DFT results

AlTi3C (space group Pm-3m, No. 221) / r²SCAN / density of states within about 0.4 eV of the Fermi level: 0.652 states/eV per atom / shear modulus (Hill average): 107.5 GPa / Young's modulus (Hill average): 263.9 GPa / elastic constant C11: 336.1 GPa / elastic constant C12: 74.59 GPa / elastic constant C44: 94.24 GPa [measured: shear modulus 83.4 GPa (powder), Young's modulus 208.9 GPa (powder)]